| Compound | Symmetry | Case | experiment | Method | Remark | Result |
|---|---|---|---|---|---|---|
| trigonal Mg₃As₂ | - | - | - | r²SCAN | - | Voigt–Reuss–Hill shear modulus 26.35 GPa; VRH-averaged elastic modulus E 68.74 GPa; C11 109.1 GPa; C12 50.09 GPa; C13 27.61 GPa |
| ordered Sn₀.₃Ge₀.₆Si₀.₁ | R3m, No. 160 | - | - | MACE-MPA-0 (machine-learned potential) | - | Voigt–Reuss–Hill shear modulus 24.98 GPa; VRH-averaged elastic modulus E 65.85 GPa; C11 97.03 GPa; C12 43.27 GPa; C13 39.45 GPa; C33 103.8 GPa |
| alpha-GeSe | - | - | - | LDA | - | Voigt–Reuss–Hill shear modulus 24.91 GPa; VRH-averaged elastic modulus E 61.96 GPa; Poisson's ratio from the Hill-averaged bulk and shear moduli 0.243 |
| ordered In₀.₅Ga₀.₂₅Al₀.₂₅Sb | P3m1, No. 156 | - | - | PBEsol | - | Voigt–Reuss–Hill shear modulus 23.10 GPa; VRH-averaged elastic modulus E 59.23 GPa; C11 77.76 GPa; C12 31.85 GPa; C13 23.30 GPa; C33 95.49 GPa |
| ordered Si₀.₅Ge₀.₅O₂ | Cmmm, No. 65 | - | - | rigid-ion Morse (force field) | - | Voigt–Reuss–Hill shear modulus 150.4 GPa; VRH-averaged elastic modulus E 385.7 GPa; Poisson's ratio from the Hill-averaged bulk and shear moduli 0.282; polycrystalline longitudinal sound velocity 9.816 km s⁻¹; transverse sound velocity v_t of the polycrystalline aggregate 5.409 km s⁻¹; Θ_D (elastic) 867.1 K |
| Nb | Im-3m | at 2 GPa | Nb (Im-3m) at ambient pressure: shear modulus 37.2 GPa (293 K), C44 28.7 GPa (single crystal, 300 K), Poisson's ratio 0.38; Nb (bcc, Im-3m) at ambient pressure: Young's modulus 104.9 GPa (polycrystal, 298 K), C11 246 GPa, C12 139 GPa (single crystal) | GFN1-xTB (tight binding) | - | Voigt–Reuss–Hill shear modulus 40.21 GPa; VRH-averaged elastic modulus E 108.0 GPa; C11 157.4 GPa; C12 92.61 GPa; C44 46.47 GPa; Poisson's ratio from the Hill-averaged bulk and shear moduli 0.342 |
| In5P3As2 | R3m | - | - | PBE | doubtful | Voigt–Reuss–Hill shear modulus 27.17 GPa; VRH-averaged elastic modulus E 69.87 GPa; C11 95.10 GPa; C12 38.56 GPa; C13 29.32 GPa; C33 105.1 GPa |
| InScSe₃ | P6₃/mmc, No. 194 | - | - | PBEsol | - | Voigt–Reuss–Hill shear modulus 14.01 GPa; VRH-averaged elastic modulus E 39.07 GPa; C11 82.90 GPa; C12 74.50 GPa; C13 29.78 GPa; C33 117.7 GPa |
| NiHfF₆ | Fm3̄m, No. 225 | - | - | PET-OMat-S (machine-learned potential) | - | Voigt–Reuss–Hill shear modulus 37.22 GPa; VRH-averaged elastic modulus E 97.74 GPa; C11 200.9 GPa; C12 30.27 GPa; C44 19.72 GPa |
| Si-III | - | - | Si (Fd-3m): shear modulus 64.1 GPa, Young's modulus 169 GPa (along cantilever length), Vickers hardness 12 GPa, longitudinal speed of sound 9.04 km/s; Si (diamond cubic, Fd-3m): Poisson's ratio 0.28 (300 K, (100) orientation) | GFN1-xTB (tight binding) | - | Voigt–Reuss–Hill shear modulus 41.61 GPa; VRH-averaged elastic modulus E 104.7 GPa; energy relative to the lonsdaleite phase 146.4 meV per atom; Poisson's ratio from the Hill-averaged bulk and shear moduli 0.258; Vickers hardness (empirical model) 6.283 GPa; polycrystalline longitudinal sound velocity 7.421 km s⁻¹ |
| ordered Sn₀.₅Ge₀.₅ | F4̄3m, No. 216 | - | - | rev-vdW-DF2 | - | Voigt–Reuss–Hill shear modulus 26.68 GPa; VRH-averaged elastic modulus E 66.32 GPa; relative energy vs. the wurtzite polymorph -17.31 meV per atom; Poisson's ratio from the Hill-averaged bulk and shear moduli 0.243; Vickers hardness (empirical model) 4.028 GPa; polycrystalline longitudinal sound velocity 3.872 km s⁻¹ |
| PbSnSe₂ | R3̄m, No. 166 | using the PbSnS₂ cell parameters | - | PET-OMat-S (machine-learned potential) | - | Voigt–Reuss–Hill shear modulus 24.85 GPa; VRH-averaged elastic modulus E 67.27 GPa; C11 109.7 GPa; C12 46.13 GPa; C13 71.96 GPa; C33 89.46 GPa |